Calculated properties

Compound; Space group; Case; Method; Remark; Result; measured
C₆H₁₂O₆Re₂S₂; P-1; -; r2SCAN+rVV10; -; calculated band gap 2.39 eV; -
H₂GaCl₅; P1; -; r2SCAN+D3(BJ); -; formation energy from the elements -0.96 eV per atom; -
Mo2Co; I4/mcm; -2.25% uniaxial strain along [110], other dimensions held; HSEsol; -; density of states N(E) averaged over approximately EF ± 0.2 eV 0.745 states/eV per atom; -
VCu; P4/mmm; -; SCAN; -; "density of states N(E) averaged over approximately EF ± 0.2 eV 1.116 states/eV per atom; mean carrier speed at the Fermi energy 3.832 10⁵ m/s"; -
ZrCrSb; Pnma; under uniaxial strain of +1.6% in the [010] direction; HSE06; -; calculated band gap 0.00 eV; -
FeRh₃Al₂; P4/mmm; under biaxial strain of -1.6% in the (001) plane; PET-OMat-S (machine-learned potential); -; "energy difference ΔE with respect to the unstrained lattice 5.028 meV per atom; average of the two in-plane principal stresses (tension taken as positive) -3.570 GPa"; -
Hf₄ZrN₄; I4/m; under biaxial strain of -1.5% in the (001) plane; HSE06; doubtful: the average over energy may be far from the value at the Fermi level itself, and can even change the other way; density of states N(E) averaged over approximately EF ± 0.2 eV 0.377 states/eV per atom; -
In₆N₂P₃Sb; Pm; under biaxial strain of +1% in the (010) plane; r2SCAN; -; V/N 23.4 Å³ per atom; -
LiBaCa3B3N6; R-3m; on the lattice of LiBaSr3B3N6; mTASK; -; calculated band gap 4.48 eV; -
NaAuH₂S₂; Pm; -; PBEsol; -; electron effective mass m* 0.23 m0; -
Lu4ScTl5; P4/mmm; -; r2SCAN; -; density of states N(E) averaged over approximately EF ± 0.2 eV 0.750 states/eV per atom; -
TiSnTaS₆; R3; under biaxial strain of +1.6% in the (0001) plane; HSE06+D3(BJ); -; "density of states N(E) averaged over approximately EF ± 0.2 eV 0.154 states/eV per atom; energy difference ΔE with respect to the unstrained lattice 5.387 meV per atom; average of the two in-plane principal stresses (tension taken as positive) 2.649 GPa"; -
Ag₅In₂; P-1; -; SG4; -; density of states N(E) averaged over approximately EF ± 0.2 eV 0.275 states/eV per atom; -
NbCoNiAl; F-43m; under biaxial strain of -1% in the (001) plane; revTPSS; -; magnetic moment 0.31 μB per atom; -
TiRu₄Ge₃; Pmmm; -; SCAN; doubtful: it includes the strain energy of another functional's geometry; formation energy from the elements -0.53 eV per atom; -
VPtAl; P6₃/mmc; -; PBEsol; -; V/N 14.1 Å³ per atom; -
Ruddlesden-Popper Ba2ZrO4; I4/mmm; -; HSE06; -; calculated band gap 4.63 eV; -
CsIBr₆; P-1; initialized in the P1 phase; HSE06; doubtful: it relaxed to a cell whose proportions differ from the given one's by over 8%; calculated min. direct gap 3.125 eV; -
CaMgPb2P4; I-4; -; PBEsol; -; formation energy from the elements -0.12 eV per atom; -
zircon-type ScVO₄; I4₁/amd; -; HSE06; -; "calculated min. direct gap 4.244 eV; median of the energy distribution of optical transitions 8.588 eV"; optical gap = 3.49 eV (77 K, lowest band of the luminescence excitation spectrum)
Ni3Se4; Fd-3m; +1.5% biaxial strain in the (001) plane; LDA; -; calculated band gap 0.00 eV; unstrained Ni3Se4 (C2/m): band gap = 0 eV (metallic, no gap)
HfSi₅N₈; I-4; under biaxial strain of +3% in the (001) plane; HSE06; -; calculated band gap 4.56 eV; -
Fe₂Co₅Ni₅; C2/m; +1% (010) biaxial strain, out-of-plane dimension fixed; HSE06; -; "density of states N(E) averaged over approximately EF ± 0.4 eV 0.285 states/eV per atom; spin polarization ratio near the Fermi energy -27.42 %; maximum atom-resolved spin moment 3.354 μ_B"; -
C₇H₈S; P2₁; +3.6% (010) biaxial strain, out-of-plane dimension fixed; LDA; -; calculated min. direct gap 3.344 eV; -
EuLaPd₂As₂; P-3m1; -; PET-OMat-S (machine-learned potential); -; "stiffness matrix element C44 30.48 GPa; νH 0.322; longitudinal sound speed in the polycrystalline material 3.864 km/s; polycrystalline transverse sound velocity 1.982 km/s; ΘD (elastic) 233.7 K"; -
cotunnite HfO2; Pnma; -; PET-MAD-S 1.6 (machine-learned potential); -; V/N 9.9 Å³ per atom; HfO2 (P21/c): volume = 11.53 Å³/atom (diffraction)
NiCu4Al2; I4mm; -; PBEsol; -; V/N 12.2 Å³ per atom; -
Mn2Ir; Fd-3m; -; r2SCAN; doubtful; formation energy from the elements 0.15 eV per atom; -
ScCa2TaO6; Fm-3m; -; HSE06; -; formation energy from the elements -3.23 eV per atom; -
ordered Ag₂Cd₀.₅Hg₀.₅SnS₂Se₂; P1; -; HSE06; -; longest Sn bond length in the first coordination shell 2.548 Å; -
FeOBr; P2/c; -; PBEsol+DMFT; -; "highest long-lived on-site d-electron moment in the paramagnetic (PM) phase 4.733 μ_B; maximum instantaneous local moment of a d shell 4.757 μ_B"; -
Mn₄FePtNi₄; P4/m; -; r2SCAN+rVV10; without LO-TO splitting; highest optical phonon frequency at Γ 294 cm-1; -